Simulation summary

Compound	Symmetry	System	Method	Volume per atom [Å^3/atom]	expt.
Ti₂Rh	I4/mmm	-	MS-PBEl	15	-
Nb₆AlSnC₂	Fm3̄m	-	MACE-MPA-0 (machine-learned potential)	16	-
Pb3AsO4F3	P1	-	DFT-PBEsol	19	-
ZnSiO3	Cmcm	-	DFT-PBEsol	8	ZnSiO3 (C2/c): volume = 11.05 Å³/atom (diffraction)
NaTe₃	C2/m	-	DFT-PBEsol	36	-
Sc₅IrIn₄	P4/mmm	-	PET-OMat-S (machine-learned potential)	21	-
In₄SnSe₄	Pa3̄	-	DFT-r2SCAN	30	-
Pb₄CdTe₅	I4/mmm	+1% biaxial strain in the (001) plane	DFT-r2SCAN	34	-
1T-HfTe2	P-3m1	+1.6% uniaxial strain along [11-20]	DFT (LDA)	28	-
ordered Mg₀.₄Cd₀.₄Hg₀.₂Te	Cm	+2% biaxial strain in the (001) plane	DFT-PBEsol	34	-
tungsten	Pm3̄n	-	DFT-PBEsol	16	volume = 16.42 Å³/atom (diffraction)
InGaSbAs	Pm	-	DFT (LDA)	28	-
Ag₂BiAsSe₄	Imma	-	DFT-r2SCAN	23	-
Zr₄ZnCdN	P1̄	-	DFT-r2SCAN	19	-
La2Pt4InSn3	P-4m2	-	MS2	22	-
Bi₃Se₄	R3̄m	-	r2SCAN+D3(BJ)	29	volume = 29.67 Å³/atom (diffraction)